DFT results

CuAlTe₂ (I-42d, tetragonal), geometry optimized at the r²SCAN+rVV10 level
functional: r2SCAN+rVV10 with independent particles and HSE06's gap, where absorption reaches 1 per μm
calculated optical gap: 2.36 eV
measured: band gap = 2.06 eV

NaAlGe (P4/nmm, tetragonal)
functional: DFT-PBE
formation energy: -0.20 eV per atom

sillenite-type Bi₁₂GeO₂₀
functional: revPBE
static dielectric constant: 60.3
measured: static permittivity = 40 (sillenite, 298 K)

ReB4 (P63/mmc)
functional: vdW-DF3-opt2
isotropic shear modulus: 222 GPa
isotropic Young's modulus: 539 GPa
isotropic Poisson's ratio: 0.215
elastic constant C11: 574 GPa
elastic constant C12: 130 GPa
elastic constant C13: 124 GPa

Ag₃CuS₂ (I4₁/amd, tetragonal)
functional: MS2
lattice constant a: 8.256 Å
lattice constant c: 12.376 Å
measured: a = 8.633, c = 11.743 Å (jalpaite)

LaAu₂Ge₂ (I4/mmm, tetragonal)
functional: vdW-DF2
formation energy: -0.51 eV per atom

Be4Si2O7(OH)2 (Cmc21)
functional: rev-vdW-DF2
isotropic shear modulus: 74.8 GPa
isotropic Young's modulus: 166 GPa
isotropic Poisson's ratio: 0.109
elastic constant C11: 206 GPa
elastic constant C12: 7.3 GPa
elastic constant C13: 22.3 GPa

zinc-blende CuCl
functional: hybrid DFT (HSE06)
isotropic shear modulus: 11.3 GPa
isotropic Young's modulus: 31.3 GPa
isotropic Poisson's ratio: 0.387
elastic constant C11: 54.3 GPa
elastic constant C12: 42.0 GPa
elastic constant C13: 42.0 GPa
measured: shear modulus = 8.9 GPa, Young's modulus = 24.8 GPa, Poisson's ratio = 0.396 (zincblende, Hill average from single-crystal stiffnesses, ultrasonic pulse), C11 = 45.4 GPa (single crystal, 300 K), C12 = 36.3 GPa (cubic, single crystal, 298 K)

β-PbF₂
functional: MS2
remark: without LO-TO splitting
highest zone-center phonon frequency: 249 cm⁻¹
measured: highest zone-centre phonon = 257 cm⁻¹ (300 K, Raman scattering)

LaRh (Cmcm)
functional: AM05
formation energy: -0.63 eV per atom
measured: formation enthalpy = -113 kJ/mol (298 K, high temperature calorimetry)

monoclinic double perovskite Sr₂YNbO₆
functional: DFT (LDA)
electronic permittivity: 4.65

Magnéli phase V5O9 (P-1)
functional: DFT-PBE
lattice constant a: 5.509 Å
lattice constant b: 7.057 Å
lattice constant c: 8.401 Å
cell angle α: 69.26 degrees
cell angle β: 75.21 degrees
cell angle γ: 70.67 degrees
measured: a = 5.467, b = 7.007 Å (X-ray diffraction, on the paper's own axes)

ilmenite FeTiO₃ (R-3, rhombohedral)
functional: rVV10
net magnetic moment: 0.80 μB per atom

sphene (CaTiSiO₅) (C2/c, monoclinic)
functional: r2SCAN+D3
lattice constant a: 6.538 Å
lattice constant b: 8.678 Å
lattice constant c: 7.006 Å
cell angle β: 113.67 degrees

scheelite SrWO₄ (I4₁/a, tetragonal)
functional: r2SCAN+D3
highest phonon at Γ with LO-TO splitting: 936 cm⁻¹

V₂CAs (P6₃/mmc, hexagonal)
functional: MS2
volume: 11.6 Å³ per atom

hexagonal close-packed Re
functional: B3LYP
isotropic shear modulus: 174 GPa
isotropic Young's modulus: 449 GPa
isotropic Poisson's ratio: 0.294
elastic constant C11: 647 GPa
elastic constant C12: 245 GPa
elastic constant C13: 203 GPa
measured: shear modulus = 178 GPa (hexagonal), Young's modulus = 462 GPa (298 K), Poisson's ratio = 0.296 (hcp), C11 = 618.2 GPa (hexagonal, single crystal, 298 K), C12 = 273 GPa (single crystal), C13 = 207.8 GPa (hexagonal, single crystal, 298 K)

Yb₂CdS₄ thiospinel
functional: DFT (r2SCAN)
lattice constant a: 11.120 Å
measured: a = 11.068 Å (spinel)

GdCd₄O(BO₃)₃ (Cm, monoclinic)
functional: AM05
volume: 12.0 Å³ per atom
measured: volume = 12.04 Å³/atom (293 K, diffraction)

C15 TaCo₂
functional: DFT (r2SCAN)
volume: 12.8 Å³ per atom
measured: volume = 12.59 Å³/atom (diffraction)

B2 IrAl (Pm-3m, cubic)
functional: B3LYP
volume: 13.7 Å³ per atom

hcp Gd
functional: r2SCAN0
elastic constant C33: 74.8 GPa
elastic constant C44: 22.4 GPa
elastic constant C66: 33.9 GPa
measured: C33 = 71.23 GPa (quoted from Palmer), C44 = 20.77 GPa (quoted from Palmer)

Cs₂In₂(Te₄O₁₀)(TeO₃)₂ (P-1, triclinic)
functional: optB86b-vdW
calculated least direct gap: 2.99 eV

CoGa3 (P42/mnm)
functional: r2SCAN-L
lattice constant a: 6.205 Å
lattice constant c: 6.435 Å
measured: a = 6.23, c = 6.431 Å